First-principles data

tetragonal Ba$_2$SnSiAs$_4$ (I-42m) was studied in r2SCAN+rVV10, where its cell volume per atom equals 26.9 A^3/atom.
Experiment gives FeB (Pnma) a volume of 8.23 Å³/atom (300 K, diffraction). Within DFT-r2SCAN, beta-iron monoboride is found to have a cell volume per atom of 8.1 A^3/atom.